Calculated properties

formula; symmetry; case; method; remark; result; experiment
Pt₃Se₄Te₂; -; substitutional Bi impurity at the Pt site (Bi_Pt) (next to 3 Se and 3 Te) in a sheet, site fraction 1/9; GGA-PBEsol; -; "net spin magnetization integrated over the cell 0.998 μB; max. atomic spin moment ms 0.099 μB"; -
MnSnS₄; -; atomically thin sheet; GGA-PBEsol; doubtful: the moment doesn't fit the electron count, so bands are partly filled on this k-mesh; calculated energy gap between occupied and unoccupied states 0.000 eV; -
α-quartz germanium dioxide; -; substitutional Li impurity at the Ge site (Li_Ge), site fraction 1/9; GGA-PBEsol; -; energy of substitution 6.7 eV; -
ZnSnGe2O7; C2; neutral Zn-on-Ge antisite, 33-atom cell; r²SCAN; doubtful: the run may have ended in a false, metastable or unconverged electronic or spin state; max. atomic spin moment ms 0.334 μB; -
LaScTi₂O₆; R3, no. 146; -; GGA-PBEsol; -; volume 12 Å³/atom; -
LaIrSiP; P4/nmm, no. 129; -; GGA-PBEsol; -; near-Fermi-level density of states (DOS, window half-width ≈ 0.4 eV) 0.349 states/eV per atom; -
IrCoZn₆; Pmm2, no. 25; -; MACE-MPA-0 (machine-learned potential); -; volume 14 Å³/atom; -
SrNi2P2; I4/mmm; (100) surface, 11.7 Å film; HISS; doubtful: it includes the strain energy of another functional's geometry; surface formation energy 1.0 J/m^2; -
WPt₂; Cmcm, no. 63; (001)-oriented surface, 6.8 Å thick film; r²SCAN+SOC; -; surface formation energy 2.1 J/m^2; -
BeCd₃S₄; I-42m, no. 121; (100)-oriented surface, 14.0 Å thick film; WC; doubtful: it includes the strain energy of another functional's geometry; surface formation energy 1.1 J/m^2; -
Au₂Cu; I4/mmm, no. 139; substitutional Hg impurity at the Au site (Hg_Au), site fraction 1/18; r²SCAN+SOC; doubtful: it includes the strain energy of another functional's geometry; energy of substitution 0.3 eV; -
MgHfRh₄Zn₂; P4/mmm, no. 123; neutral vacancy on the Zn sublattice (V_Zn) (site 2 of 2), supercell size: 32 atoms, reference: pure elements; rSCAN; doubtful: it includes the strain energy of another functional's geometry; defect formation enthalpy ΔHf 3.0 eV; -
CdHg2C3N6; C2/m; -; r²SCAN; -; CBM effective mass 0.65 mₑ; -
V₄Fe₅Ga; P4/mmm, no. 123; -; PET-OMat-S (machine-learned potential); -; volume 12 Å³/atom; -
Mo4As3P; Pm; neutral P vacancy, 32-atom cell; r²SCAN+SOC; -; near-Fermi-level density of states (DOS, window half-width ≈ 0.4 eV) 0.604 states/eV per atom; -
Ir₂CoPt; R3m, no. 160; (11-20)-oriented surface, 8.1 Å thick film; r²SCAN; doubtful; vacuum work function 4.9 eV; -
MgPd₂Ga; P6₃/mmc, no. 194; substitutional Al impurity at the Ga site (Al_Ga), site fraction 1/8; r²SCAN; -; "lattice constant a 4.255 angstrom; cell parameter along the c axis 8.439 angstrom; mean distance between the dopant and its 6 nearest neighbours 2.545 angstrom; per-atom volume change ΔV/V0 -0.068 %"; -
MgZrNi₂; Fm-3m, no. 225; (110)-oriented surface, 8.7 Å thick film; SevenNet-0 (machine-learned potential); -; surface formation energy 1.2 J/m^2; -
Hf2Ta2V3C7; R3m; -; GGA-PBEsol; -; near-Fermi-level density of states (DOS, window half-width ≈ 0.4 eV) 0.369 states/eV per atom; -
LaTlInBiSe₄; P2/m, no. 10; -; PET-OMat-S (machine-learned potential); -; "arithmetic mean of the Voigt and Reuss shear moduli 16.71 GPa; VRH-averaged elastic modulus E 43.03 GPa; largest normal-mode wavenumber at the simulation cell's Brillouin-zone center 145.7 cm⁻¹; excess enthalpy over a mechanical mixture of P2/m LaIn₂BiSe₄ and P2/m LaTl₂BiSe₄ 4.574 meV atom⁻¹; Poisson's ratio (Voigt–Reuss–Hill average) 0.288; longitudinal sound velocity vl (polycrystalline) 2.945 km/s"; -
MgPb₃S₂Se₂; R3m, no. 160; substitutional Bi impurity at the Pb site (Bi_Pb) (next to 6 S), site fraction 1/12; optB88-vdW; doubtful: it includes the strain energy of another functional's geometry; energy of substitution 1.3 eV; -
MgTiNi₄; F-43m, no. 216; neutral antisite Ni on the Ti sublattice (Ni_Ti), 24 atoms per supercell; r²SCAN; -; "mean outward NN displacement Δr around the defect -0.017 angstrom; maximum change in position of a host atom 0.139 angstrom"; -
BaBi₂O₆; P-31m, no. 162; (10-11)-oriented surface, 7.4 Å thick film; r²SCAN+rVV10; -; surface formation energy 0.8 J/m^2; -
Pt₇Ge; Fm-3m, no. 225; neutral antisite Ge on the Pt sublattice (Ge_Pt) (next to 12 Pt), 32 atoms per supercell; DFT-LDA; -; near-Fermi-level density of states (DOS, window half-width ≈ 0.4 eV) 0.881 states/eV per atom; -
MgCe₂Cu₂; P4/mbm, no. 127; substitutional Ca impurity at the Mg site (Ca_Mg), site fraction 1/6; MGGAC; -; spin polarisation in the vicinity of the Fermi level 24.59 %; -
TaNbSbO7F; Amm2; -; GGA-PBEsol; -; directional harmonic mean hole mass ⟨1/mh*⟩⁻¹ 2.183 mₑ; -
Ag₄TiTe₄; I-42m, no. 121; substitutional Sb impurity at the Ti site (Sb_Ti), site fraction 1/4; PET-MAD-S 1.6 (machine-learned potential); -; energy of substitution 3.4 eV; -
VWO₅; P4/n, no. 85; -; r²SCAN; -; net magnetization 0.1 μB per atom; -
MnCoGe; P31m, no. 157; -; HSE; -; "near-Fermi-level density of states (DOS, window half-width ≈ 0.4 eV) 0.153 states/eV per atom; spin polarisation in the vicinity of the Fermi level 67.00 %; max. atomic spin moment ms 3.831 μB"; MnCoGe (hexagonal Ni2In-type, P63/mmc): ordered moment 2.4 μB (for Mn, NMR)
ullmannite-type IrBiSe; -; (001)-oriented surface, 12.6 Å thick film; r²SCAN; -; IP 4.7 eV; -
Sc₆CoNiIn₄; I4/mmm, no. 139; -; mBEEF; -; "near-Fermi-level density of states (DOS, window half-width ≈ 0.4 eV) 0.535 states/eV per atom; spin polarisation in the vicinity of the Fermi level -17.59 %; max. atomic spin moment ms 1.492 μB"; -
Ti₃Co₂Au₃; P-62m, no. 189; -; GGA-PBEsol; -; "near-Fermi-level density of states (DOS, window half-width ≈ 0.2 eV) 0.769 states/eV per atom; arithmetic mean of the Voigt and Reuss shear moduli 70.35 GPa; VRH-averaged elastic modulus E 186.9 GPa; C11 305.8 GPa; C12 131.6 GPa; C13 136.9 GPa"; -